First-principles data

[PBEsol] hexagonal lithium antimonide: atomic volume = 20 Å3/atom; vs expt.: volume = 19.88 Å³/atom (diffraction)
[GFN1-xTB (tight binding)] W7Mo (C2/m), -0.8% uniaxial strain along [010]: atomic volume = 17 Å3/atom
[LAK] CaSi2 (Fm-3m): atomic volume = 25 Å3/atom; vs expt.: CaSi2 (P-3m1): volume = 22.25 Å³/atom (diffraction)
[PBE] ScMnCo (Amm2), -2% biaxial strain in the (100) plane: atomic volume = 13 Å3/atom